Simulation summary

## monoclinic Cu₃Ni₂Pt [Cm], neutral Ni-on-Pt antisite defect, 36-atom host supercell
OFR2 results
remark: doubtful: the cells may be in different spin or electronic states, so their differences needn't come from the stated change
N(E) within ~0.4 eV of E_F: 1.037 states/eV per atom
net spin magnetization integrated over the cell: 4.647 μB

## SrPtAl2 [R-3m], (11-20) surface, 8.6 Å film
DFT-PBEsol results
surface energy γ: 1.23 J/m^2

## ScBi2SbSe6, As substituting for Se (site 2 of 6) in a sheet, 1 in 24
HISS results
remark: doubtful
valence band maximum below the vacuum level: 6.38 eV

## tetragonal Co₃RhMn₄ [I4/mmm]
BEEF-vdW results
theoretical bandgap energy: 0.00 eV

## rhombohedral Na₂ZrCl₆ (sodium hexachlorozirconate(IV)) [R3̄], freestanding sheet, 3-layer
HSEsol results
theoretical minimum vertical band gap: 5.040 eV
direction-averaged hole mass m_h (harmonic mean): 6.922 m_e

## monoclinic SnLa₄SbSe₂ [P2/m], neutral Sn-on-Se antisite defect (site 2 of 2), 32-atom host supercell
DFT-PBEsol results
N(E) within ~0.4 eV of E_F: 0.388 states/eV per atom

## tetragonal Sn₂ZnBeAs₄ [I4̄], (100) facet, 5.7 Å thick layer
DFT-PBEsol results
electron affinity (EA): 4.13 eV

## Ta10Nb, (001) film, about 7 Å thick ({510} on the underlying cubic axes), with W for the outermost Ta
DFT-r2SCAN results
N(E) within ~0.2 eV of E_F: 0.941 states/eV per atom

## MoNi2Al [P4/mmm]
MACE-MPA-0 (machine-learned potential) results
G_Hill: 88.31 GPa
Young's modulus E in the Hill approximation: 232.1 GPa
stiffness matrix element C11: 296.1 GPa
stiffness matrix element C12: 159.3 GPa
stiffness matrix element C13: 173.1 GPa
stiffness matrix element C33: 270.1 GPa

## monoclinic AlAgSe₂O₈ [C2/m], Se-site S, 1 out of 8
DFT-HSE06 results
theoretical maximum bandgap in the neighbourhood of the Fermi energy: 3.889 eV
theoretical E_LUMO − E_HOMO: 3.889 eV

## tetragonal WO3 [P4/ncc], Zn substituting for W, 1 in 8
MGGAC results
remark: doubtful: the moment doesn't fit the electron count, so bands are partly filled on this k-mesh
theoretical maximum bandgap in the neighbourhood of the Fermi energy: 1.048 eV
theoretical E_LUMO − E_HOMO: 0.000 eV
measured: undoped WO3 (phase not stated): band gap 2.8 eV (indirect, approximate)

## cubic Rh₆Ti₂B [Fm3̄m], neutral B-on-Rh antisite defect, 36-atom cell, μ_i = μ_i(pure element)
DFT-PBEsol results
remark: doubtful
ΔE_f: 1.06 eV

## pyrochlore-type indium pyrosilicate, In-site Co, 1 out of 8
DD-r²SCANH results
remark: doubtful: the run may have ended in a false, metastable or unconverged electronic or spin state
theoretical maximum bandgap in the neighbourhood of the Fermi energy: 2.516 eV
theoretical E_LUMO − E_HOMO: 1.249 eV
net spin magnetization integrated over the cell: 2 μB
largest single-site spin moment (m_max): 2.062 μB

## tetragonal Ta₂NbV₂C₅ [I4/mmm], (110) facet, 8.7 Å thick layer
DFT-HSE06 results
N(E) within ~0.2 eV of E_F: 0.385 states/eV per atom

## B20 CoSi [P213]
PBEsol+DMFT results
highest long-lived on-site d-electron moment in the paramagnetic (PM) phase: 0.055 μB
maximum instantaneous local moment of a d shell: 1.314 μB

## tetragonal Nb₅Se₄ [I4/m], (110) facet, 20.9 Å thick layer
BLYP results
N(E) within ~0.2 eV of E_F: 0.514 states/eV per atom

## TaNO [C2/m]
DFT (LDA) results
theoretical bandgap energy: 2.18 eV
measured: optical gap 2.15 eV (roughly, at an unstated temperature)

## orthorhombic HgCdOSe [Pca2₁], (100) facet, 10.0 Å thick layer
HSE12s+SOC results
remark: doubtful: this k-mesh is coarse for a metal
valence band maximum below the vacuum level: 5.92 eV

## rhombohedral Zn₂HgBeS₄ [R3m], Zn-site Cu (site 2 of 2), 1 out of 8
DFT-HSE06 results
remark: doubtful: it includes the strain energy of another functional's geometry
energy of substitution: 1.94 eV

## rhombohedral CuCs₅Sb₂ [R3̄m]
DFT-PBEsol results
direction-averaged hole mass m_h (harmonic mean): 0.754 m_e

## rhombohedral Al₇Zn₂Y₃ [R3̄m], neutral vacancy on the Y sublattice (20-fold site), 48-atom host supercell
r²SCAN+SOC results
N(E) within ~0.4 eV of E_F: 0.300 states/eV per atom

## Ac2MnO2Se2 [P-1], neutral O vacancy, 28-atom cell
DFT-HSE06 results
theoretical maximum bandgap in the neighbourhood of the Fermi energy: 1.310 eV
theoretical E_LUMO − E_HOMO: 1.047 eV
net spin magnetization integrated over the cell: 0.000 μB
largest single-site spin moment (m_max): 4.326 μB

## trigonal CoRh [P3̄m1], (101̄0) facet, 4.5 Å thick layer
DFT-HSE06 results
remark: doubtful: it includes the strain energy of another functional's geometry
surface energy γ: 2.10 J/m^2

## rhombohedral AgPd₂La₃ [R3̄c]
DFT-r2SCAN results
N(E) within ~0.4 eV of E_F: 0.867 states/eV per atom